Calculated properties

formula & space group & system & functional & remark & result & measured \\
\hline
SrPbO$_3$ & R$\bar{3}$c & - & DFT-r2SCAN & doubtful & hole mass (harmonic mean over directions) 0.966 m_e & - \\
AgNiI4 & C2 & - & DFT (LDA) & doubtful: it includes the strain energy of another functional's geometry & formation energy -0.4 eV per atom & - \\
KCdCO$_3$Cl & P$\bar{6}$m2 & - & DFT-r2SCAN & doubtful & hole mass (harmonic mean over directions) 4.963 m_e & - \\
Eu2MnH6 & P-3m1 & - & DFT-PBEsol & - & calculated band gap 0.0 eV & - \\
Ti2FeIr2PdZnGa & I212121 & -1.2% uniaxial strain along [100] & DFT-PBEsol & - & longest distance from Zn to its first shell of neighbours 3.391 Å; mean transverse strain 0.416 % & - \\
C$_7$H$_7$ClO$_4$ & P$\bar{1}$ & at p = 1 GPa & r2SCAN+D3(BJ) & - & lattice constant a 3.556 Å; lattice constant b 8.005 Å; density 1.781 g/cm³; mean distance to the nearest neighbour 1.147 Å; shortest distance from H to its first shell of neighbours 0.973 Å; longest distance from H to its first shell of neighbours 1.082 Å & C7H7ClO4 (P-1): a = 3.729, b = 8.243, c = 13.056 Å (single crystal, 120 K, single-crystal diffraction, on the paper's own axes) \\
Nb$_6$AgHg$_3$ & Amm2 & - & DFT (LDA) & - & density of states within about 0.2 eV of the Fermi level 0.596 states/eV per atom & - \\
NaLi2Rh3Se6 & R-3 & - & DFT-r2SCAN & - & electron effective mass 0.32 electron masses & - \\
Ga$_3$AlP$_2$SbAs & P1 & at p = 1 GPa & DFT-HSE06 & - & volume 23 Å³ per atom & - \\
TaMo$_{15}$ & Pm$\bar{3}$m & +0.5% equibiaxial strain in (001) & SevenNet-0 (machine-learned potential) & - & volume 16 Å³ per atom & - \\
Zn$_5$HgSe$_6$ & P1 & - & PBEsol+D3(BJ) & doubtful: it includes the strain energy of another functional's geometry & formation energy -0.4 eV per atom & - \\
CdMgSTe & I$\bar{4}$m2 & at p = 4 GPa & DFT-r2SCAN & - & calculated band gap 0.0 eV & - \\
Mn3Ag2 & I4/mmm & - & DFT-PBEsol & doubtful; without LO-TO splitting & highest zone-center phonon 230 cm⁻¹ & - \\
K$_2$CdSn & Cmcm & - & DFT-PBEsol & - & shear modulus (Hill average) 9.00 GPa; Young's modulus (Hill average) 22.57 GPa; Poisson's ratio (Hill average) 0.254; longitudinal speed of sound in a polycrystal 2.786 km/s; transverse speed of sound in a polycrystal 1.599 km/s; elastic Debye temperature 159.4 K & - \\
Ba$_3$GeO & Pnma & applied [001]–[100] shear of +3.6% & DFT-PBEsol & - & energy relative to the unstrained cell 2.655 meV/atom; shear stress 0.790 GPa & - \\
SrZrNi2Sb2 & R3m & - & WC & - & density of states within about 0.2 eV of the Fermi level 0.229 states/eV per atom & - \\
Bi$_2$Sb$_2$STe$_5$ & P2/m & +1.5% biaxial strain parallel to (001), zero out-of-plane strain & r2SCAN+D3(BJ) & - & energy relative to the unstrained cell 4.013 meV/atom; mean in-plane stress, positive in tension 1.301 GPa & - \\
CsNaBr2 & P4/nmm & - & mTASK & - & electron effective mass 0.43 electron masses & - \\
Ga2SeS & - & sheet & DFT-r2SCAN & doubtful & electron effective mass 0.46 electron masses & - \\
Nb$_3$W$_4$Mo & I4/mmm & at p = 2.5 GPa & SOGGA & - & density of states within about 0.4 eV of the Fermi level 0.506 states/eV per atom & - \\
LiPrS$_2$ & R$\bar{3}$m & - & DFT-HSE06 & - & magnetic moment 0.5 μB per atom & - \\
TaCo3 & I4/mmm & - & WC & doubtful: it includes the strain energy of another functional's geometry & energy relative to the R-3m structure 56.86 meV/atom & - \\
Ca2BiI & R-3m & on the lattice of Sr2BiI & DFT-r2SCAN & - & mean distance to the nearest neighbour 3.359 Å; mean distance from the Ca site to its 6 nearest neighbours 3.475 Å & - \\
LaBiH$_2$I$_4$ & C2/m & - & HSE03 & - & calculated smallest direct gap 2.401 eV; hole mass (harmonic mean over directions) 0.898 m_e & - \\